DFT results

crystal & symmetry & system & lab value & theory & remark & result \\
\hline
1T-HfSe2 & P-3m1 & -3% biaxial strain in the (0001) plane, other dimensions held & - & PET-MAD-S 1.6+D3(BJ) (machine-learned potential) & - & energy difference ΔE with respect to the unstrained lattice 20.84 meV/atom; half-trace of the in-plane stress tensor (compression negative) -4.749 GPa \\
TiZn2 & P63/mmc & - & - & SevenNet-l3i5 (machine-learned potential) & - & enthalpy of formation -0.22 eV per atom \\
Sn$_{2}$CO$_{2}$ & #119 & P = 1.5 GPa & - & HSE06@PBE & - & calculated band gap 1.40 eV \\
Ni & Im-3m & - & - & PET-OMat-S (machine-learned potential) & - & structural energy difference ΔE relative to the fcc phase 90.23 meV/atom \\
CaPb$_{2}$Ti$_{3}$O$_{9}$ & #99 & - & - & MACE-MPA-0+D3(BJ) (machine-learned potential) & - & elastic stiffness constant C$_{44}$ 25.72 GPa \\
LuScAl$_{2}$O$_{6}$ & #225 & - & - & PBE & - & enthalpy of formation -2.97 eV per atom \\
NbMo & Cmmm & +3% biaxial strain in the (100) plane, other dimensions held & - & PBE & - & frequency of the lowest Γ-point optical mode (negative values denote imaginary frequencies) 175.6 cm⁻¹ \\
Co$_{4}$OsN$_{4}$ & #215 & - & - & PBEsol & doubtful & mean density of states in a window of roughly ±0.2 eV centred on E$_{F}$ 0.570 states/eV per atom \\
W3Mo2 & Fmmm & - & - & PBE & - & volume 16.0 A^3/atom \\
ordered Hf$_{0.4}$Ti$_{0.6}$N & #166 & [0001] axis strained uniaxially by +1.6% & - & PBEsol & - & mean density of states in a window of roughly ±0.2 eV centred on E$_{F}$ 0.379 states/eV per atom; energy difference ΔE with respect to the unstrained lattice 3.047 meV/atom; uniaxial stress (tension positive) 5.996 GPa \\
InLiO & #93 & P = 6 GPa & - & PBE & - & unit cell dimension a 6.174 angstrom; lattice parameter c 4.912 angstrom; crystal density 4.887 g/cm3; average nearest-neighbor distance 1.914 angstrom; min. In–1NN distance 2.235 angstrom; longest In–X distance (X = first-shell neighbor) 2.235 angstrom \\
silicon(IV) oxide & #9 & - & SiO2 (P42/mnm): optical gap 8.75 eV (single crystal, 290 K, optical absorption threshold) & HSE06@PBE & - & calculated smallest direct gap 7.426 eV \\